First-principles data

| Formula | Symmetry | experiment | Theory | Mean atomic volume [Å³ per atom] |
|---|---|---|---|---|
| γ′-GaSe | - | GaSe (P63/mmc): volume = 24.24 Å³/atom (diffraction) | r²SCAN+D4 | 24.7 |
| HfSeIBr | #62 | - | r²SCAN+rVV10 | 31.8 |
| alpha-Pb3V2O8 | C2 | Pb3V2O8 (R-3m): volume = 16.27 Å³/atom (diffraction) | r²SCAN | 15.3 |
| VMgAgO$_4$ | #62 | - | r²SCAN+rVV10 | 11.8 |